Formula, Space group, System, Functional, Remark, Result, experiment
rhombohedral PbGeCTe, "R3m, rhombohedral", in the PbGeCSe lattice, rev-vdW-DF2, -, density of states within about 0.2 eV of the Fermi level 0.240 states/eV per atom; mean Fermi velocity 12.18 10⁵ m/s, -
NaPt3C, P6/mmm, -, DFT (PBE), -, density of states within about 0.2 eV of the Fermi level 0.222 states/eV per atom, -
trigonal InB₂N₂Sb, "P3m1, trigonal", under 1.5 GPa, r²SCAN+D3(BJ), -, density of states within about 0.2 eV of the Fermi level 0.122 states/eV per atom, -
hexagonal Fe₃Ga, "P6₃/mmc, hexagonal", in the Ru₃Ga lattice, DFT (PBE), -, density of states within about 0.2 eV of the Fermi level 0.727 states/eV per atom; spin polarisation near the Fermi level -38.51 %; largest spin moment on one atom 2.435 μB, unstrained Fe3Ga (Fm-3m): ordered moment 1.7 μB (for Fe)
tetragonal PbRuO₃, "I4/mcm, tetragonal", -, AM05, -, density of states within about 0.2 eV of the Fermi level 0.757 states/eV per atom; spin polarisation near the Fermi level -23.88 %; largest spin moment on one atom 0.672 μB, -
trigonal Mn₂Sb₂O₅, "P3̄m1, trigonal", -, rev-vdW-DF2, "doubtful: the average over energy may be far from the value at the Fermi level itself, and can even change the other way", density of states within about 0.2 eV of the Fermi level 0.120 states/eV per atom; spin polarisation near the Fermi level 68.00 %, -
tetragonal Mg₂CdZnSe₄, "P4/mmm, tetragonal", -, LAK, doubtful, density of states within about 0.2 eV of the Fermi level 0.043 states/eV per atom, -
tetragonal TmAg₂B₂C, "I4/mmm, tetragonal", -, DFT (PBE), -, density of states within about 0.2 eV of the Fermi level 1.349 states/eV per atom; spin polarisation near the Fermi level -83.98 %; largest spin moment on one atom 1.337 μB, -
MoGaAs, I4mm, +0.8% biaxial strain in the (110) plane, DFT (PBE), -, density of states within about 0.2 eV of the Fermi level 0.225 states/eV per atom; mean Fermi velocity 3.581 10⁵ m/s, -
hexagonal ordered In₀.₂₅Al₀.₇₅, "P6̄m2, hexagonal", -, DFT-LDA, doubtful, density of states within about 0.2 eV of the Fermi level 0.427 states/eV per atom; mean Fermi velocity 11.69 10⁵ m/s, -
orthorhombic VGeSi, "Fdd2, orthorhombic", "uniaxial ε_[100] = +1.5%, ε⊥ = 0", DFT (PBEsol), -, "density of states within about 0.2 eV of the Fermi level 0.665 states/eV per atom; energy relative to the unstrained cell 3.079 meV/atom; uniaxial stress, positive in tension 4.753 GPa", -
kappa-Fe₃AlC, "Pm3̄m, cubic", -, DFT (PBEsol), -, density of states within about 0.2 eV of the Fermi level 1.016 states/eV per atom; spin polarisation near the Fermi level -47.43 %; largest spin moment on one atom 1.026 μB, -
hexagonal MoReS₂Se₂, "P6̄m2, hexagonal", +0.8% (0001) biaxial strain, r2SCAN meta-GGA, -, density of states within about 0.2 eV of the Fermi level 0.421 states/eV per atom, -
B11 ZrAg, "P4/nmm, tetragonal", "-1.5% (100) biaxial strain, out-of-plane dimension fixed", r2SCAN meta-GGA, -, "density of states within about 0.2 eV of the Fermi level 0.526 states/eV per atom; mean Fermi velocity 5.143 10⁵ m/s; energy relative to the unstrained cell 7.321 meV/atom; mean in-plane stress, positive in tension -4.069 GPa", -
Sc2GaP3, P-6m2, -, MS2, -, density of states within about 0.2 eV of the Fermi level 0.204 states/eV per atom, -
cubic Cr₄N, "P4̄3m, cubic", -, LAK, -, density of states within about 0.2 eV of the Fermi level 1.387 states/eV per atom, -
monoclinic ordered PtGe₀.₂₅Si₀.₇₅, "Pm, monoclinic", -, revTPSS, -, density of states within about 0.2 eV of the Fermi level 0.233 states/eV per atom, -
ZrTe₂, -, freestanding sheet, revPBE, -, density of states within about 0.2 eV of the Fermi level 0.334 states/eV per atom, -
tetragonal MnCoPd₃Fe₃, "P4̄m2, tetragonal", -, DFT (PBE), doubtful, density of states within about 0.2 eV of the Fermi level 0.660 states/eV per atom; spin polarisation near the Fermi level -49.68 %; largest spin moment on one atom 3.760 μB, -
cubic MnRhIn₂, "Fm3̄m, cubic", under 3 GPa, DFT (PBE), -, density of states within about 0.2 eV of the Fermi level 0.749 states/eV per atom; mean Fermi velocity 3.828 10⁵ m/s; spin polarisation near the Fermi level -43.97 %; largest spin moment on one atom 3.581 μB, -
L12 Pd3Fe, Pm-3m, -, DFT (PBEsol), -, "density of states within about 0.2 eV of the Fermi level 0.923 states/eV per atom; mean Fermi velocity 2.734 10⁵ m/s; spin polarisation near the Fermi level -50.61 %; largest spin moment on one atom 3.249 μB; Drude plasma energy (mean over directions) 5.538 eV; resistivity times mean free path, ρλ (mean over directions) 11.75 10⁻¹⁶ Ω m²", "ordered moment 2.73 μB (AuCu3 type, for Fe, literature value, atomic order possibly incomplete)"
hexagonal ordered Sn₀.₅Ge₀.₅, "P6₃mc, hexagonal", -, DFT-LDA, doubtful, density of states within about 0.2 eV of the Fermi level 0.048 states/eV per atom, -
KGaSSe, -, freestanding sheet, WC, -, density of states within about 0.2 eV of the Fermi level 1.401 states/eV per atom, -
orthorhombic Sr₂ZnBi₂, "Ibam, orthorhombic", -1.2% uniaxial strain parallel to [001], DFT (PBE), -, "density of states within about 0.2 eV of the Fermi level 0.079 states/eV per atom; energy relative to the unstrained cell 0.797 meV/atom; uniaxial stress, positive in tension -0.598 GPa", -
cubic PbTiS₃, "Pm3̄m, cubic", -, SCAN, -, density of states within about 0.2 eV of the Fermi level 0.227 states/eV per atom, -
cubic VNiSi, "F4̄3m, cubic", -, DFT (PBE), -, density of states within about 0.2 eV of the Fermi level 1.335 states/eV per atom; mean Fermi velocity 1.344 10⁵ m/s; spin polarisation near the Fermi level 83.38 %; largest spin moment on one atom 0.783 μB, -
tetragonal Sr₂ZrRuO₆, "I4/m, tetragonal", -, DFT (PBE), -, density of states within about 0.2 eV of the Fermi level 0.249 states/eV per atom; spin polarisation near the Fermi level -98.37 %; largest spin moment on one atom 1.461 μB, -
rhombohedral Pb₂Si₃C₃Sn₂, "R3m, rhombohedral", under 16 GPa, r2SCAN meta-GGA, -, density of states within about 0.2 eV of the Fermi level 0.260 states/eV per atom, -
rhombohedral ordered Cd₃P₁.₅As₀.₅, "R3̄m, rhombohedral", -, DFT (PBEsol), doubtful, density of states within about 0.2 eV of the Fermi level 0.146 states/eV per atom, -
hexagonal TiCoSi, "P6̄2m, hexagonal", -, DFT (PBEsol), -, density of states within about 0.2 eV of the Fermi level 0.725 states/eV per atom, -
HfTaN2, P-6m2, "+1.5% uniaxial strain along [0001], other dimensions held", RPBE+SOC, -, density of states within about 0.2 eV of the Fermi level 0.304 states/eV per atom; mean Fermi velocity 4.947 10⁵ m/s, -
hexagonal ordered Ta₀.₅Nb₀.₅C, "P6̄m2, hexagonal", in the TaNbN₂ lattice, DFT (PBEsol), -, density of states within about 0.2 eV of the Fermi level 0.499 states/eV per atom; mean Fermi velocity 4.572 10⁵ m/s, -